Simulation summary

orthorhombic CuGeO3 (Pmma), [010] axis strained uniaxially by -1.5%
functional: HSE06+D3(BJ)
remark: not the ground state
average volume per atom: 11.7 Å^3/atom
measured: unstrained CuGeO3 (Pmma): volume = 11.98 Å³/atom (diffraction)

tetragonal TiRhZn (P4mm)
functional: PET-OMat-S (machine-learned potential)
average volume per atom: 14.9 Å^3/atom

trigonal InSnO3 (P-31m)
functional: optPBE-vdW
average volume per atom: 17.8 Å^3/atom

rhombohedral LuSc2AlN4 (R3m)
functional: PET-OMAD-S (machine-learned potential)
average volume per atom: 10.8 Å^3/atom

tetragonal MgPd5P (P4/mmm)
functional: PET-OMat-S (machine-learned potential)
average volume per atom: 15.4 Å^3/atom

hexagonal TiS (P-6m2)
functional: CHGNet 0.3.0 (machine-learned potential)
average volume per atom: 14.9 Å^3/atom
measured: TiS (R-3m): volume = 14.86 Å³/atom (diffraction)

tetragonal TiTa2Nb3 (P4/mmm), [110] axis strained uniaxially by +3%
functional: r2SCAN meta-GGA
average volume per atom: 18.0 Å^3/atom

trigonal BaMgPH (P3m1)
functional: optB88-vdW
average volume per atom: 21.6 Å^3/atom

tetragonal LiCd2GaS4 (I-42m), +1.5% isotropic strain within the (001) plane
functional: PET-OMat-S (machine-learned potential)
average volume per atom: 23.6 Å^3/atom

rhombohedral Mo2Cr3Fe (R-3m), [11-20] axis strained uniaxially by +1.5%
functional: PET-OMat-S (machine-learned potential)
average volume per atom: 12.9 Å^3/atom

tetragonal ordered CuIn0.5Ga0.5Se2 (I-42m)
functional: HSE06 hybrid DFT
average volume per atom: 23.4 Å^3/atom

rhombohedral AgNO3 (R-3c)
functional: GGA-PBEsol
average volume per atom: 12.7 Å^3/atom
measured: AgNO3 (Pbca): volume = 12.97 Å³/atom (diffraction)

trigonal GaB3As3Sb (P3m1)
functional: SevenNet-0+D3(BJ) (machine-learned potential)
average volume per atom: 16.6 Å^3/atom

BaRa3F8 (Pm-3m)
functional: HSE06 hybrid DFT
average volume per atom: 21.4 Å^3/atom

orthorhombic Ta3Ru4Cu (Pmmm), [001] axis strained uniaxially by +4.5%
functional: HISS+SOC
average volume per atom: 15.2 Å^3/atom

ScTa5 (Cmmm)
functional: vdW-DF
average volume per atom: 19.4 Å^3/atom